Cs2RbI3 in P-3m1
functional: PET-OMAD-S (machine-learned potential)
bulk modulus: 13 GPa

GaB2N2P in P3m1
functional: DFT-PBEsol
remark: doubtful
low-frequency dielectric constant: 12

WAlC2 in P3m1
functional: PET-MAD-S 1.6 (machine-learned potential)
average volume per atom: 13 Å³/atom

rock-salt LiCl in Fm-3m
functional: DFT-PBE
average volume per atom: 17 Å³/atom
experiment: volume 17.00 Å³/atom (diffraction)